[r2SCAN meta-GGA] BaIr₂(001) surface in P4₃32, #212, 10.0 Å film: DOS within ~0.2 eV of E_F = 0.614 states/eV per atom
[HSE06 hybrid DFT] C₅O₃Ti₈ in R-3m, #166, neutral Ti vacancy (next to 4 C and 2 O), 32-atom cell, from the pure elements (remark: doubtful: it includes the strain energy of another functional's geometry): energy of formation = 4.98 eV
[DD-RSH-CAM+SOC] AuLa₂LiO₂Te₂ in P-4m2, #115: calculated widest band gap in the vicinity of the Fermi level = 2.139 eV, calculated HOMO-LUMO energy gap ΔE_HL = 2.139 eV
[DSH] O₂SnZn in Pm, #6, neutral O vacancy (next to 3 Sn and 1 Zn), 32-atom cell: calculated widest band gap in the vicinity of the Fermi level = 1.147 eV, calculated HOMO-LUMO energy gap ΔE_HL = 1.147 eV
[DFT (PBEsol)] Ni₄Pt₇(100) surface in P-1, #2, 13.6 Å film: magnetization M = 0.45 Bohr magnetons per atom
[OFR2] Ni2B in Fm-3m, (311) surface, 8.7 Å film: DOS within ~0.2 eV of E_F = 0.431 states/eV per atom
[r2SCAN meta-GGA] BaCuN in P-1: lattice parameter a = 5.577 Å, cell parameter along the b axis = 7.717 Å, unit cell dimension c = 9.494 Å
[SOGGA] TiRu2IrCo4 in C2/m: DOS within ~0.4 eV of E_F = 1.286 states/eV per atom
[DFT (PBEsol)] NTi₃Zn₃ in Fd-3m, #227, Mn substituting for Ti, 1 in 12: DOS within ~0.4 eV of E_F = 0.650 states/eV per atom, spin polarization P close to the Fermi level = -0.56 %, total magnetization of the cell = 0.748 μ_B, highest spin moment of any atom = 1.503 μ_B
[DD-r2SCANH] CdMgTe₁₀Zn₈ in P1, #1, neutral Zn vacancy (site 2 of 8), 40-atom cell: calculated widest band gap in the vicinity of the Fermi level = 1.742 eV, calculated HOMO-LUMO energy gap ΔE_HL = 0.000 eV
[DFT (PBEsol)] SrCaO2 in P4/mmm, F substituting for O (next to 2 Ca and 4 Sr), 1 in 16 (remark: doubtful: the moment doesn't fit the electron count, so bands are partly filled on this k-mesh): total magnetization of the cell = 0.778 μ_B, highest spin moment of any atom = 0.029 μ_B
[HSE06 hybrid DFT] tetragonal silicon disulfide in I-42d, #122, Fe substituting for Si, 12.5% Fe: calculated widest band gap in the vicinity of the Fermi level = 1.471 eV, calculated HOMO-LUMO energy gap ΔE_HL = 0.825 eV, total magnetization of the cell = 4 μ_B, highest spin moment of any atom = 3.530 μ_B
[BEEF-vdW] S₇SeTa₃W in Cm, #8, N substituting for S (site 6 of 7), 1 in 21: energy of substitution = 1.39 eV
[SevenNet-l3i5 (machine-learned potential)] CuFe₃Pt₄ in P4/mmm, #123: formation energy from the elements = -0.22 eV atom⁻¹
[DFT-LDA] Al₆Ni(11-20) surface in R-3, #148, 11.0 Å film: calculated band gap E_g = 0.00 eV
[r2SCAN meta-GGA] AlCo₄Ti₅(101) surface in P4/mmm, #123, 5.7 Å film (remark: doubtful): DOS within ~0.2 eV of E_F = 0.750 states/eV per atom, spin polarization P close to the Fermi level = 20.50 %, highest spin moment of any atom = 1.441 μ_B
[DFT (PBEsol)] HfN (hafnium nitride) in P6₃/mmc, #194, (10-10) surface, 8.1 Å film: E_surf = 2.40 J/m2
[MS-B86bl] AlBi₂Ga(110) surface in I-42d, #122, 6.7 Å film: calculated band gap E_g = 0.00 eV
[BEEF-vdW] BaNi₂SbSn(100) surface in P4/nmm, #129, 4.5 Å film: E_vac − E_F = 3.62 eV
[r2SCAN+SOC] Cd₅HgSe₄Te₂ in Cm, #8, neutral Se on the Te site (next to 4 Cd), 36-atom cell, from the pure elements (remark: doubtful: it includes the strain energy of another functional's geometry): energy of formation = -0.45 eV
[DFT (PBEsol)] monoclinic zirconia in P2₁/c, #14, Cd substituting for Zr, 1 in 8: total magnetization of the cell = 2 μ_B, highest spin moment of any atom = 0.383 μ_B
[HSEsol] In₃Ir in Pnma, #62: calculated band gap E_g = 0.00 eV [measured: In3Ir (P42/mnm): band gap 0 eV (metallic, no gap)]
[DFT (PBEsol)] 2H delafossite silver aluminate, Ge substituting for Ag, 1 in 8: calculated widest band gap in the vicinity of the Fermi level = 0.312 eV, calculated HOMO-LUMO energy gap ΔE_HL = 0.000 eV [measured: undoped AgAlO2 (β, cristobalite type): band gap 2.95 eV]
[DFT (PBEsol)] Cu₂MgSe₄Si in Pmn2₁, #31, Ag substituting for Si, 1 in 4: energy of substitution = 2.28 eV